Computed values

When CoFeO3 in R3c is calculated with rVV10 (remark: doubtful: it includes the strain energy of another functional's geometry), the formation energy from the elements is -1.31 eV/atom.

When BiCu3Te4 in C2/m is calculated with DFT-LDA (remark: doubtful: it includes the strain energy of another functional's geometry), the formation energy from the elements is 0.05 eV/atom.

When AgY in P6_3/mmc is calculated with DFT (PBEsol), the formation energy from the elements is -0.09 eV/atom. In the lab, AgY (Pm-3m) shows a formation enthalpy of -53.6 kJ/mol.

We ran DFT (PBEsol) on Mo3TaN4 in P-3m1 and found that its formation energy from the elements is -0.72 eV/atom.

We ran WC on Sr3In4 in Immm (remark: doubtful: it relaxed to a cell whose proportions differ from the given one's by over 8%) and found that its formation energy from the elements is -0.52 eV/atom.

When GaCaN in P4/mmm is calculated with DFT (r2SCAN), the formation energy from the elements is -0.56 eV/atom.

We ran hybrid DFT (HSE06) on RhCo in Amm2 (remark: doubtful) and found that its formation energy from the elements is -0.18 eV/atom.

We ran DFT (r2SCAN) on W2Ge in P-3m1 and found that its formation energy from the elements is 0.36 eV/atom.

When KRb2TeF in P4/mmm is calculated with PBEsol+D3(BJ), the formation energy from the elements is -1.77 eV/atom.

We ran DFT (r2SCAN) on WScO4 in Cmmm and found that its formation energy from the elements is -2.85 eV/atom.

We ran r2SCAN-L on Ti4SiSn in C2/m (remark: doubtful: it includes the strain energy of another functional's geometry) and found that its formation energy from the elements is -0.35 eV/atom.

We ran MACE-MPA-0 (machine-learned potential) on KSe8 in I4/mmm and found that its formation energy from the elements is -0.14 eV/atom.

We ran DFT (r2SCAN) on Ge5C3 in Cm and found that its formation energy from the elements is 0.63 eV/atom.

We ran hybrid DFT (HSE06) on Pb3S2Se in P-3m1 and found that its formation energy from the elements is -0.57 eV/atom.

When H2AlBr5 in P1 is calculated with PET-OMat-S+D3(BJ) (machine-learned potential), the formation energy from the elements is -0.90 eV/atom.

When NiHfZrSi3 in Amm2 is calculated with hybrid DFT (HSE06), the formation energy from the elements is -0.51 eV/atom.

When InPt2Mg in Cmcm is calculated with hybrid DFT (HSE06), the formation energy from the elements is -0.82 eV/atom.

We ran DFT (r2SCAN) on GaIrLaCa in Amm2 and found that its formation energy from the elements is -0.66 eV/atom.

When Al3Fe2Mn in P4/mmm is calculated with WC (remark: doubtful: it includes the strain energy of another functional's geometry), the formation energy from the elements is -0.28 eV/atom.

We ran DFT (r2SCAN) on Zn4LaSi3 in P4/mmm and found that its formation energy from the elements is -0.27 eV/atom.

When LiAg2Ga3O6 in C2/m is calculated with MACE-MPA-0 (machine-learned potential), the formation energy from the elements is -1.55 eV/atom.

When CuNiTaSi2 in I-4m2 is calculated with LAK (remark: doubtful: it includes the strain energy of another functional's geometry), the formation energy from the elements is -0.24 eV/atom.

We ran DFT (r2SCAN) on Pd2SiGe2 in Cm and found that its formation energy from the elements is -0.17 eV/atom.

We ran r2SCAN+D3(BJ) on SnTiZrTe6 in P3m1 and found that its formation energy from the elements is -0.66 eV/atom.